Simulation summary

Crystal & Symmetry & System & observed & Method & Remark & Result \\
\hline
monoclinic Ga$_2$Te$_2$S & Cc, No. 9 & - & - & GAM & - & electron effective mass 0.42 m_e \\
trigonal Ba$_3$HfZrTiO$_9$ & P3m1, No. 156 & +2% equibiaxial strain in (0001) & - & M06-SX & - & calculated bandgap 4.47 eV \\
rhombohedral GaS & R$\bar{3}$m, No. 166 & - & GaS (3R rhombohedral R-3m): highest zone-centre phonon 362 cm⁻¹ (film, Raman) & r²SCAN+D3(BJ) & without LO-TO splitting & maximum zone-center phonon frequency (no LO-TO splitting) 367 cm⁻¹ \\
cubic Zn$_2$Si & Fm$\bar{3}$m, No. 225 & - & - & WC & without LO-TO splitting & maximum zone-center phonon frequency (no LO-TO splitting) 267 cm⁻¹ \\
orthorhombic Ra$_3$CaO$_4$ & Cmmm, No. 65 & - & - & HISS+SOC & - & calculated bandgap 3.02 eV \\
ZnSc2O4 & Fd-3m & - & - & PET-MAD-S 1.6 (machine-learned potential) & - & softest optical mode frequency at q = 0 (negative if unstable) 113.9 cm⁻¹; mean κ$_{lat}$ (T = 300 K) 13.81 W/mK; orientation-averaged phonon thermal conductivity at 300 K for isotopically pure material 13.97 W/mK \\
orthorhombic Mg$_3$TaN$_3$ & Cmcm, No. 63 & +2% (100) biaxial strain, out-of-plane dimension fixed & - & HSE12 & - & calculated E$_g$^dir 0.294 eV \\
triclinic Ti$_3$CO$_8$ & P1, No. 1 & - & - & SevenNet-0 (machine-learned potential) & doubtful: the cell is unstable against strain in DFT & K$_0$ 29 GPa \\
WB2 & Cmmm & - & WB2 (P6/mmm): volume 8.03 Å³/atom (diffraction) & MACE-MPA-0 (machine-learned potential) & - & average volume per atom 8.8 Å³ per atom \\
tetragonal InGa$_3$As$_4$ & I$\bar{4}$2m, No. 121 & under 6 GPa & - & HSE06 & - & softest optical mode frequency at q = 0 (negative if unstable) 63.42 cm⁻¹ \\
monoclinic Ta$_5$Pt & C2/m, No. 12 & -0.75% equibiaxial strain in (100) & - & SevenNet-0 (machine-learned potential) & - & strain energy per atom 0.783 meV atom⁻¹; average in-plane normal stress (+ tensile, − compressive) -0.905 GPa \\
trigonal NbTi$_3$CN$_3$ & P3m1, No. 156 & - & - & r²SCAN+D3(BJ)-ATM & - & DOS within ~0.2 eV of E$_F$ 0.397 states/eV per atom; spin polarization near the Fermi level 51.13 %; maximum local spin moment 0.595 μ_B \\
orthorhombic PSF$_3$ & Pmn2$_1$, No. 31 & under 0.5 GPa & - & rVV10 & - & softest optical mode frequency at q = 0 (negative if unstable) 43.44 cm⁻¹ \\
tetragonal SrPt$_2$ZnCd & I$\bar{4}$m2, No. 119 & - & - & PBEsol & - & elastic stiffness c33 150.4 GPa; elastic stiffness c44 26.49 GPa; ħω_p (directional average) 5.019 eV; unscreened plasma energy in the basal plane 4.617 eV; ω$_p$ ∥ c 5.740 eV; orientation-averaged ρλ product 15.22 10⁻¹⁶ Ω m² \\
trigonal CaAg$_2$Te$_2$ & P$\bar{3}$m1, No. 164 & at the lattice parameters of SrAg$_2$Te$_2$ & - & r2SCAN & - & calculated bandgap 1.35 eV \\
FrLi3S2 & P-3m1 & - & - & r2SCAN & without LO-TO splitting & maximum zone-center phonon frequency (no LO-TO splitting) 667 cm⁻¹ \\
cubic Zr$_6$CdGa & Pm$\bar{3}$, No. 200 & - & - & PBEsol & - & K$_0$ 109 GPa \\
hexagonal PdPtGe & P6$_3$mc, No. 186 & - & - & PBEsol & without LO-TO splitting & maximum zone-center phonon frequency (no LO-TO splitting) 233 cm⁻¹ \\
rhombohedral Zr$_3$BN & R32, No. 155 & - & - & SevenNet-0 (machine-learned potential) & - & K$_0$ 146 GPa \\
trigonal Sn$_4$Si$_3$C & P3m1, No. 156 & +2.25% equibiaxial strain in (0001) & - & HSE06 & - & average volume per atom 25.1 Å³ per atom \\
tetragonal BaVNiP$_2$ & I$\bar{4}$m2, No. 119 & -0.8% equibiaxial strain in (110) & - & mTASK & - & calculated bandgap 0.00 eV \\
Ca2ZrSnN4 & P2/m & at 4 GPa & - & PBEsol & without LO-TO splitting & maximum zone-center phonon frequency (no LO-TO splitting) 623 cm⁻¹ \\
monoclinic PbSi$_7$ & Cm, No. 8 & - & - & GFN1-xTB (tight binding) & without LO-TO splitting & maximum zone-center phonon frequency (no LO-TO splitting) 454 cm⁻¹ \\
tetragonal Be$_2$SSe & P$\bar{4}$m2, No. 115 & under 3 GPa & - & DD-r²SCANH & - & calculated E$_g$^dir 4.103 eV \\